Calculated properties

PBE0 gives SrSn2Se4 (#43) (after r2SCAN+rVV10 structural relaxation) (remark: it relaxed far from the starting structure) a calculated lowest direct bandgap of 2.55 eV.
HSEsol gives CaPtO3 (Cmcm) a calculated lowest direct bandgap of 3.32 eV.
DD-RSH-CAM with spin-orbit coupling predicts that Na3Sn2ClF6 (#167) (using the r²SCAN-relaxed structure) has a calculated lowest direct bandgap of 6.05 eV.
vdW-DF-cx predicts that copper oxysulfate (#12) has a calculated lowest direct bandgap of 0.33 eV.
PBE0 gives roquesite (copper indium sulfide) (using the r²SCAN-relaxed structure) a calculated lowest direct bandgap of 1.82 eV. As measured, it has a band gap of 1.53 eV (chalcopyrite, single crystal, 300 K, spectroscopic ellipsometry).
DFT-r2SCAN gives Sm2Mn3Sb4S12 (C2/m) (remark: 4f levels left out) a calculated lowest direct bandgap of 1.42 eV. When Sm2Mn3Sb4S12 (C2/m) is measured, the optical gap is 1.5 eV.
DFT-PBEsol gives KFeO2 (Pbca) a calculated lowest direct bandgap of 1.58 eV.
PBE0 gives CsAg5Te3 (#136) (after r2SCAN+rVV10 structural relaxation) a calculated lowest direct bandgap of 1.15 eV.
PBE0 predicts that monazite-type lead chromate has a calculated lowest direct bandgap of 3.90 eV. In experiments on it, the band gap is 2.3 eV (monazite, monoclinic P21/n, optical absorption).
evGW0 gives KAg2PS4 (#121) (using the r²SCAN-relaxed structure) a calculated lowest direct bandgap of 3.43 eV.
PBE0 gives tetragonal cadmium diphosphide a calculated lowest direct bandgap of 2.97 eV. Measurements on it find a band gap of 2.06 eV (single crystal, 300 K).
HSEsol gives orthoferrite TmFeO3 (remark: 4f levels left out) a calculated lowest direct bandgap of 3.54 eV.